PbSe (Cmcm) by rev-vdW-DF2 => length of lattice vector a 4.281 Å, b-axis length 12.00 Å, c 4.471 Å
(010)-oriented monoclinic ordered Si0.5Sn0.5 surface (Cm), 4.2 Å film, hydrogen-capped by GGA-PBEsol => EA 3.17 eV
rhombohedral nickelous oxide (R-3m), N(O), 1 in 14 by GGA-PBEsol => theoretical max. energy gap near EF 0.266 eV, theoretical E_LUMO − E_HOMO 0.000 eV; vs experimental value: undoped NiO (R-3m): band gap = 4.0 eV (powder, O K-edge x-ray emission and absorption)
cubic BaF2 (Fm-3m) by GGA-PBEsol => theoretical max. energy gap near EF 6.545 eV, theoretical E_LUMO − E_HOMO 6.545 eV; vs experimental value: band gap = 10.59 eV (fluorite, low temperature)
triclinic lead(II) oxalate (P-1), 2D slab, 2 layers by rev-vdW-DF2 => cleavage energy 0.56 J/m²
rhombohedral ordered AlP0.4As0.6 (R3m), Se(As) (site 1 of 3), 1 in 9 by GGA-PBE => theoretical max. energy gap near EF 1.273 eV, theoretical E_LUMO − E_HOMO 0.000 eV
orthorhombic Ag2Ti2SiGe (Pmn2_1), neutral V(Ti) (7-fold site), 24-atom cell, from the pure elements by PET-OMat-S (machine-learned potential) => ΔEf 1.71 eV
orthorhombic ordered NiGe0.5Si0.5 (Pmc2_1) by SevenNet-0 (machine-learned potential) => modulus of rigidity (Hill average) 35.45 GPa, Young's modulus (Voigt–Reuss–Hill average) 98.50 GPa
trigonal Ta2NbV3N6 (P31m) by vdW-DF-cx (remark: doubtful: it includes the strain energy of another functional's geometry) => formation enthalpy -0.95 eV atom⁻¹
(010)-oriented orthorhombic Ni2CuAl3 surface (Cmmm), 12.3 Å film by GGA-PBEsol => electron work function 4.67 eV
orthorhombic PbSnNF (Pmm2), 2D slab, 2 layers by rev-vdW-DF2 => cleavage energy 0.71 J/m²
(010)-oriented orthorhombic titanium orthosilicate surface (Cmmm), 15.7 Å film by vdW-DF-cx => ionisation energy 7.51 eV
(010)-oriented orthorhombic ordered Sn0.5Ge0.5N surface (Ima2), 3.8 Å film by r²SCAN => EA 4.03 eV
Hf2TiVO8 (Pm), neutral O vacancy (site 1 of 8), 24-atom cell by GGA-PBEsol => M_tot per cell 2 Bohr magnetons, largest atomic spin magnetic moment 0.722 Bohr magnetons
(100)-oriented orthorhombic TiMo surface (Cmmm), 7.9 Å film by LDA (remark: doubtful: it includes the strain energy of another functional's geometry) => specific surface energy 2.77 J/m²
rhombohedral Hf2ZrN2 (R-3m), Ti(Zr), 25% Ti by GGA-PBEsol => density of electronic states g(E) within roughly 0.4 eV on either side of the Fermi level 0.459 states/eV per atom
(11-20)-oriented trigonal ordered Ga0.75Al0.25N surface (P3m1), 6.3 Å film by rev-vdW-DF2 => ionisation energy 6.11 eV
(11-20)-oriented rhombohedral Hf3NbC4 surface (R-3m), 6.5 Å film by r²SCAN => density of electronic states g(E) within roughly 0.2 eV on either side of the Fermi level 0.357 states/eV per atom
rhombohedral Fe2Co4InAl (R-3m) by PET-OMat-S (machine-learned potential) => elastic stiffness coefficient c44 70.12 GPa
SrInCdSb2 (P3m1), Sn substituting for Sb (next to 1 Cd and 3 In), 8.33% Sn by GGA-PBEsol => density of electronic states g(E) within roughly 0.4 eV on either side of the Fermi level 0.271 states/eV per atom
(11-20)-oriented rhombohedral KYS2 surface (R-3m), 8.1 Å film by HSE06@PBE => theoretical smallest direct gap 3.680 eV
NiFe, (001) film, about 9 Å thick ({110} on the underlying cubic axes), with Mn for the outermost Fe by GGA-PBE => electron work function 4.07 eV
(100)-oriented orthorhombic PtRu2GaAl2 surface (Cmmm), 10.6 Å film by PET-OMat-S (machine-learned potential) => specific surface energy 1.83 J/m²
trigonal ZrSSe (P3m1) by GLLB-SC => me* 0.59 m_0